Calculated properties

| Crystal | Symmetry | System | experimental value | Theory | Remark | Top optical phonon [cm-1] |
|---|---|---|---|---|---|---|
| Al4P2AsSb | Pmm2 | ε_[010] = +2%, uniaxial | - | SevenNet-l3i5 (machine-learned potential) | without LO-TO splitting | 374 |
| titania (TiO2) | Fd-3m | - | TiO2 (rutile, P42/mnm): highest zone-centre phonon 826 cm⁻¹ (Raman) | DFT-PBEsol | without LO-TO splitting | 990 |
| VOs2Al | Fm-3m | - | - | MACE-MPA-0 (machine-learned potential) | without LO-TO splitting | 309 |
| Mg2ZnSn2 | P2/c | - | - | PET-OMAD-S (machine-learned potential) | without LO-TO splitting | 220 |
| ZrNiGe2 | Immm | - | - | PET-OMat-S (machine-learned potential) | without LO-TO splitting | 291 |
| ZrGeH2 | Pmm2 | - | - | PET-OMat-S (machine-learned potential) | doubtful: it relaxed to a cell whose proportions differ from the given one's by over 8%; without LO-TO splitting | 1471 |
| TaSiC2 | P6_3mc | - | - | MACE-MPA-0 (machine-learned potential) | without LO-TO splitting | 621 |
| InY3Al2N6 | P3m1 | - | - | PET-OMAD-S (machine-learned potential) | without LO-TO splitting | 742 |
| WGe2 | I4/mmm | - | - | DFT-PBE | without LO-TO splitting | 263 |
| Li2CdPb | Fm-3m | on the lattice of Li2MgPb | - | revPBE | without LO-TO splitting | 266 |
| Y3Al2BN6 | P3m1 | - | - | PET-OMAD-S (machine-learned potential) | without LO-TO splitting | 1205 |
| Pb2HfTiO6 | P4/mmm | - | - | MACE-MPA-0 (machine-learned potential) | without LO-TO splitting | 718 |
| Mg2Sb | Fm-3m | - | - | PET-OMAD-S (machine-learned potential) | without LO-TO splitting | 176 |
| PbCd2SSe2 | P-3m1 | (0001)-plane biaxial strain: +3.6% | - | WC | without LO-TO splitting | 201 |
| RbKMg2F6 | Fm-3m | - | - | SevenNet-l3i5 (machine-learned potential) | without LO-TO splitting | 452 |
| AlBPSb | R3m | - | - | PET-OMAD-S (machine-learned potential) | without LO-TO splitting | 669 |
| Mg2ZnSTe2 | P3m1 | - | - | PET-OMat-S (machine-learned potential) | without LO-TO splitting | 355 |
| ordered K1.5Rb1.5Bi | P-6m2 | - | - | MACE-MPA-0 (machine-learned potential) | without LO-TO splitting | 110 |
| ordered Sn0.125Si0.875 | Pm | (100)-plane biaxial strain: +1.5% | - | DFT-PBE | without LO-TO splitting | 477 |
| NaAuC2N2 | R-3 | - | - | SevenNet-0 (machine-learned potential) | without LO-TO splitting | 2182 |
| zirconium dioxide (ZrO2) | Pca2_1 | ε_[001] = -0.8%, uniaxial | unstrained ZrO2 (monoclinic, P21/c): highest zone-centre phonon 753 cm⁻¹ (powder, Raman spectroscopy) | DFT-PBE | without LO-TO splitting | 699 |
| rocksalt cadmium sulphide | Fm-3m | (001)-plane biaxial strain: +4.5% | CdS (F-43m): highest zone-centre phonon 246 cm⁻¹ (film, 4.1 nm, 100 K, in situ resonant Raman) | DFT-r2SCAN | without LO-TO splitting | 211 |
| cubic perovskite cesium lead trifluoride | - | (001)-plane biaxial strain: +0.75% | - | MACE-MPA-0 (machine-learned potential) | without LO-TO splitting | 139 |
| Pb2HgSeTe2 | P-3m1 | - | - | PET-OMat-S (machine-learned potential) | without LO-TO splitting | 121 |
| Ag9Sn5 | P3m1 | - | - | PET-OMAD-S (machine-learned potential) | without LO-TO splitting | 170 |
| CuAu-type In0.5Ga0.5As | - | - | - | DFT (LDA) | without LO-TO splitting | 245 |
| BaAlGe | P-6m2 | - | - | DFT-r2SCAN | without LO-TO splitting | 344 |
| cubic tricobalt tetroxide | - | (001)-plane biaxial strain: +3% | unstrained Co3O4 (normal cubic spinel, Fd-3m): highest zone-centre phonon 691 cm⁻¹ (Raman) | CHGNet 0.3.0 (machine-learned potential) | without LO-TO splitting | 380 |
| ordered Hf0.5Zr0.5O2 | P-4m2 | (001)-plane biaxial strain: -0.75% | - | DFT (LDA) | without LO-TO splitting | 683 |
| TaSe2 | - | sheet | - | DFT-PBEsol | without LO-TO splitting | 259 |
| LaZn | Pm-3m | - | - | PET-MAD-S 1.6 (machine-learned potential) | without LO-TO splitting | 110 |
| wurtzite mercuric sulfide | - | ε_[11-20] = -3.6%, uniaxial | unstrained HgS (cinnabar, P3121): highest zone-centre phonon 347.6 cm⁻¹ (powder, Raman spectroscopy) | PET-MAD-S 1.6 (machine-learned potential) | without LO-TO splitting | 288 |